Calculated properties

With HSE06, we obtain for the (112̄0) face of BaSrCl₄ (barium strontium chloride) (R3̄m) (10.0 Å thin film) a computed smallest direct gap of 5.931 eV.

Calculations on the (100) surface of Zn5SeTe4 (I-4m2) (4.2 Å film) with vdW-DF2 yield a computed smallest direct gap of 1.673 eV.

Calculations on Pb2SnSSe2 (P-3m1) with HSE06 yield a computed smallest direct gap of 0.415 eV.

With HISS, we obtain for La₂NSeF (C2/m) a computed smallest direct gap of 3.637 eV.

With r2SCAN+SOC, we obtain for the (101̄1) face of BaZn₂Sb₂ (barium zinc antimonide) (P3̄m1) (10.5 Å thin film) a computed smallest direct gap of 0.726 eV.

Calculations on a sheet of AlB₃N₂P₂ (Cm) (2 ML) with HSE06+D3 yield a computed smallest direct gap of 3.107 eV.

With PBEsol, we obtain for InAlPSb(112̄0) surface (R3m) (4.2 Å thin film) a computed smallest direct gap of 1.632 eV.

Calculations on Cs₂NbSeCl₅ (I4mm) with GAM yield a computed smallest direct gap of 1.743 eV.

Calculations on YO₂ (yttrium oxide) (C2/m) with HISS yield a computed smallest direct gap of 6.724 eV.

With HSEsol, we obtain for LiSeAsS(0 1 0) surface (Cm) (5.3 Å thin film) a computed smallest direct gap of 1.724 eV.

Calculations on Ca₄PBr₅ (C2/m) with MGGAC yield a computed smallest direct gap of 2.879 eV.

With HSE06, we obtain for AuSnSbTe₃ (P2₁/m) a computed smallest direct gap of 1.059 eV.

With PBEsol+D3(BJ), we obtain for BaSbSe₂F (P2₁/c) a computed smallest direct gap of 1.254 eV.

With HISS+SOC, we obtain for Ga₃Al₂As₃Sb₂(0 1 0) surface (Cm) (4.1 Å thin film) a computed smallest direct gap of 2.418 eV.

Calculations on a sheet of AlIn2Se3 (P1) (2 layers) with HSE06+D3 yield a computed smallest direct gap of 2.391 eV.

With r2SCAN+SOC, we obtain for the (112̄0) face of FrZnAs (francium zinc arsenide) (P6̄m2) (6.4 Å thin film) a computed smallest direct gap of 1.241 eV.

Calculations on InCdBr3 (Pnma) with HSE06 yield a computed smallest direct gap of 2.877 eV.

With HISS, we obtain for a (11-20) film of SrAlSiH (about 8 Å thick) a computed smallest direct gap of 1.376 eV.

With HSE06, we obtain for the (001) surface of ZnSe (P42/mnm) (12.0 Å film) a computed smallest direct gap of 2.919 eV. Experimentally, bulk ZnSe (zincblende, F-43m) has a band gap of 2.7 eV (298 K).

Calculations on the (11-20) surface of InGa3PAs3 (R3m) (8.1 Å film) with AM05 yield a computed smallest direct gap of 1.418 eV.

Calculations on the (112̄0) face of RbK₃Na₂As₂ (rubidium potassium sodium arsenide) (P3m1) (8.0 Å thin film) with HISS yield a computed smallest direct gap of 0.394 eV.

Calculations on CsYbI₃ (cesium ytterbium iodide) (Pnma) with HSE06 (remark: 4f levels left out) yield a computed smallest direct gap of 5.193 eV.

Calculations on the (11-20) surface of AuCuGa2O4 (P-6m2) (7.5 Å film) with HISS+SOC yield a computed smallest direct gap of 1.821 eV.

With mTASK, we obtain for the (0 1 0) face of AgZnGaTe₃ (silver zinc gallium telluride) (Cm) (8.7 Å thin film) a computed smallest direct gap of 2.284 eV.

Calculations on the (100) surface of Rb4OBr2 (I4/mmm) (5.4 Å film) with PBEsol yield a computed smallest direct gap of 0.995 eV.

Calculations on BiAsTe₃ (P2₁/m) with HISS yield a computed smallest direct gap of 1.201 eV and a hole mass (harmonic mean over directions) of 0.450 m_e.

Calculations on orthorhombic-I zirconia(0 1 0) surface (5.0 Å thin film) with r²SCAN yield a computed smallest direct gap of 4.234 eV. In the lab, bulk ZrO2 (monoclinic, P21/c) shows a smallest direct gap of 5.3 eV (electron energy loss spectroscopy).

With HSE06, we obtain for Mg₂Zn₃STe₄ (R3m) a computed smallest direct gap of 2.117 eV.

Calculations on InGa₄As₂Sb₃(112̄0) surface (R3m) (8.5 Å thin film) with LDA yield a computed smallest direct gap of 0.903 eV.

With HSE06+D3, we obtain for Sr2ZnO2I2 (I4/mmm) a computed smallest direct gap of 4.011 eV.

With HSE06, we obtain for InAl₄As₃Sb₂(0 1 0) surface (Imm2) (4.2 Å thin film) a computed smallest direct gap of 2.069 eV.

With HSE06, we obtain for the (1 0 0) face of FrTl₂Cl₃ (francium thallium chloride) (I4/mmm) (4.7 Å thin film) a computed smallest direct gap of 4.655 eV.